1. Hf3C2N (space group P-3m1): the Boltzmann equation for a metal (r2SCAN, scaled by Ziman's formula, with PBEsol's spin-orbit correction) phonon-limited resistivity at 77 K by Ziman's formula in r2SCAN, with any correction for spin-orbit coupling 0.94 μΩ cm
2. AcSiSe₃ (space group P2₁/c): HSE calculated least direct gap 3.44 eV, calculated band gap with spin-orbit coupling 3.23 eV
3. TlEr (space group Cmcm): r2SCAN with the coupling to phonons Sommerfeld coefficient γ in r2SCAN 4.74 mJ/(mol K²)
4. orthorhombic calcium metastannate: Boltzmann equation in r2SCAN share of the lattice thermal conductivity that is tunnelling between modes at 300 K by the Boltzmann equation in r2SCAN 7.82 %, ratio of the best direction's lattice thermal conductivity to the worst's at 300 K by the Boltzmann equation in r2SCAN 1.06, lattice thermal conductivity in its worst direction at 300 K by the Boltzmann equation in r2SCAN 6.67 W/(m K), mean width of the phonons, as a share of their frequency, at 300 K by the Boltzmann equation in r2SCAN 1.95 %, mean lattice thermal conductivity in r2SCAN at 300 K 6.88 W/(m K) [measured: thermal conductivity 0.03 W/(cm K) (337.4 K, specimen density 5.08 g/cm3, 0.57% water absorption, second run)]
5. orthorhombic zinc tin nitride(120) (space group Pna2₁): r²SCAN surface energy 1.58 J/m²
6. Ga₃CuAs₂Te₂ (space group P4̄m2): r²SCAN lattice thermal conductivity along a at 300 K by the Boltzmann equation in r2SCAN 15.22 W/(m K), lattice thermal conductivity along b at 300 K by the Boltzmann equation in r2SCAN 15.22 W/(m K), lattice thermal conductivity along c at 300 K by the Boltzmann equation in r2SCAN 9.34 W/(m K), free path beyond which half of the heat is carried at 300 K by the Boltzmann equation in r2SCAN 99.4 nm, mean lattice thermal conductivity with one isotope of each element at 300 K by the Boltzmann equation in r2SCAN 13.61 W/(m K), share of the heat-carrying phonons' scattering that is by four-phonon collisions at 300 K by the Boltzmann equation in r2SCAN 12.2 %
7. SnMg₃Y₄ (space group Im3̄m), spin-orbit: if heavy: Ziman's formula (on r2SCAN's electron-phonon coupling, with PBEsol's spin-orbit correction) rise of the phonon-limited resistivity with temperature at 300 K in r2SCAN, with any correction for spin-orbit coupling 0.355 % per K
8. Ga₄Se (space group I4/m): r2SCAN+rVV10, with independent particles film's extinction coefficient k at 193 nm 2.28, film's refractive index n at 193 nm 0.47
9. ordered Sr₀.₅Ca₀.₅Ga₂O₄ (space group Imm2): HSE calculated band gap 4.72 eV
10. HfSi₂O₆ (space group C2/c): r²SCAN density 4.82 g/cm³, energy above competing phases 50 meV/atom, cohesive energy 6.90 eV/atom
11. ScZrRu2 (space group Fm-3m): r²SCAN ratio of the second-greatest to the greatest of the three principal plasma energies 1, share of sunlight that a flat surface absorbs 45 %, transmittance of daylight through a film 10 nm thick 25 %, plasmonic quality −ε1/ε2 at 633 nm 0.00, reflectance at 633 nm 51 %, contrast of the reflectance between polarisations at 633 nm 0 points
12. SrAl3Si (space group I4mm): r²SCAN density 3.08 g/cm³, energy above competing phases 51 meV/atom, cohesive energy 3.71 eV/atom, states at Fermi level 0.33 per eV per atom
13. Ge3Te4 (space group R-3m): Boltzmann equation in r2SCAN+rVV10 (remark: without scattering by electrons; metallic, and in good metals electrons carry most of the heat; the lattice part leaves out scattering by electrons, so may be too high) electronic thermal conductivity by Wiedemann Franz at 300 K (r2SCAN) 10.00 W/(m K), ratio of the lattice thermal conductivity in r2SCAN with dispersion forces at 300 K in the best direction to that in the worst 4.32, lattice thermal conductivity in r2SCAN with dispersion forces at 300 K in the worst direction 0.56 W/(m K), mean lattice thermal conductivity at 300 K by the Boltzmann equation in r2SCAN 1.80 W/(m K)
14. Cu2In2Te3S (space group C2): r²SCAN electron-phonon coupling λ with 0.05 holes per atom in r2SCAN 0.139, logarithmic mean energy of the phonons that couple with 0.05 holes per atom in r2SCAN 9.1 meV, superconducting temperature by anisotropic theory with 0.05 holes per atom in r2SCAN 0.0 K, superconducting temperature with 0.05 holes per atom in r2SCAN 0.0 K
15. monoclinic copper difluoride (space group P2₁/c): r2SCAN+U shear modulus 32 GPa, Young's modulus 87 GPa
16. trilithium tantalate (space group P2/c): HSE calculated band gap 6.23 eV [measured: Li3TaO4 (alloy, Fm-3m): band gap 4.65 eV]
17. V₂CuCaO₇ (space group P2/c): r2SCAN+U calculated Kane energy of the transition across the least direct gap 0.02 eV, calculated height of the onset of absorption above the band gap 0.11 eV, birefringence at 589 nm 0.341, refractive index at 589 nm 2.29
18. SnGa₅Sb₃Te (space group P1): r2SCAN+rVV10 bulk modulus 52 GPa
19. In₂Nb₃ZrC₂ (space group P3m1): r²SCAN volume 16.4 Å³ per atom
20. Ti₃Ge (space group Cmcm): r²SCAN bulk modulus 131 GPa
21. stannite-type SnCdCu₂Te₄: r²SCAN volume 30.2 Å³ per atom
22. AlCd₂AgTe₄ (space group I4̄), carriers: electrons: PBEsol, with HSE06's band energies acoustic phonons' share of the electrons' resistance, to the nearest 5% 0.00 %, electrons' density-of-states mass on HSE06's bands 0.12 mₑ
23. ordered Mg₀.₅Cd₀.₅Te₀.₂₅Se₀.₇₅ (space group Cm): r2SCAN+rVV10 net magnetic moment 0.00 μB per atom
24. Al₃Fe₅ (space group Im3̄m): r²SCAN density 5.99 g/cm³, energy above competing phases 101 meV/atom, cohesive energy 4.39 eV/atom, states at Fermi level 0.78 per eV per atom